First-principles data

Formula & Symmetry & Case & Method & Calculated band gap Eg [eV] & expt. \\
\hline
(11-20) CsRbHCl surface & No. 160 & 6.8 Å film & HSE12s & 3.29 & - \\
(100) SrPdMnGe2 surface & No. 119 & 4.3 Å film & HSE06 & 0.00 & - \\
Ba2Au3 & No. 166 & - & rMGGAC & 0.00 & - \\
BaAgSi & No. 194 & - & HISS & 0.00 & - \\
(10-11) BaMg2P2O8 surface & No. 147 & 4.0 Å film & HSE06 & 5.74 & - \\
MgYAuAg & - & (110) slab, about 7 Å thick, with Cu for the outermost Ag & HSE06 & 0.00 & - \\
WCrFeAl & F-43m & - & r²SCAN & 0.00 & - \\
NaCaClBr2 & Cmcm & - & HSE06 & 5.43 & - \\
WC-type tantalum nitride & - & - & r²SCAN+rVV10 & 0.00 & TaN (ε, hexagonal, P-62m): band gap = 0 eV (a metal, no gap) \\
Cu2Ga4P2SeS3 & No. 5 & - & r²SCAN+D3(BJ)-ATM & 0.77 & - \\
(100) Ca3Hf2TaN6 surface & No. 12 & 6.9 Å film & HSE06 & 0.00 & - \\
TaAuAl & P4/nmm & (100) surface, 8.5 Å film & PBEsol & 0.00 & - \\
ordered In0.5Ga0.5As & No. 65 & - & r²SCAN & 0.47 & In0.5Ga0.5As (alloy, F-43m): band gap = 0.75 eV \\
CdI2-type cobalt bromide & - & two-dimensional crystal, 2 layers & LDA+U & 1.90 & CoBr2 (P-3m1): band gap = 3.0 eV (film, 1 layer, scanning tunnelling spectroscopy) \\
Tl6SePo2 & No. 12 & - & HSE06 & 0.00 & - \\
ZnTiO3 & Cmc21 & - & HISS & 4.86 & ZnTiO3 (R-3): band gap = 3.1 eV \\
(110) HfTiPdCu surface & No. 99 & 9.1 Å film & r²SCAN & 0.00 & - \\
Ta2Ni3 & No. 129 & - & r²SCAN+rVV10 & 0.00 & - \\
(100) Sr2CuCrO3S surface & No. 129 & 5.8 Å film & HSE06 & 1.79 & - \\
(001) LaIrIn2 surface & No. 63 & 8.1 Å film & r²SCAN-L & 0.00 & - \\
WPt2Ni & - & (100) slab, about 10 Å thick ({110} on the underlying tetragonal axes), with Co for the outermost Ni & HSE06 & 0.00 & - \\
Co2Ni3Si10 & No. 71 & - & WC & 0.00 & - \\
TaSe2H & No. 160 & two-dimensional crystal, 2 layers & HSE06+D3 & 2.70 & - \\
Hf3TiS8 & R-3m & sheet, 1 layer & HSE06+D3 & 1.58 & - \\
tantalum dihydride (TaH2) & No. 225 & - & TM & 0.00 & - \\
YScAuAg & - & (110) slab, about 10 Å thick, with Mg for the outermost Ag & r²SCAN & 0.00 & - \\
(100) V7Ru surface & No. 139 & 8.4 Å film & HSE12 & 0.00 & - \\
CuGaTeS & No. 9 & - & PBEsol & 0.56 & - \\
CaZrO3 & Cmcm & (010) surface, 20.7 Å film & PBEsol & 1.83 & - \\
cesium hexafluorobromate (CsBrF6) & No. 166 & - & HSE06 & 5.42 & - \\
Y4ScS4 & I4/m & (100) surface, 8.4 Å film & r²SCAN+SOC & 0.00 & - \\
La2Sc2Ge2N & No. 139 & - & HSE06 & 0.00 & - \\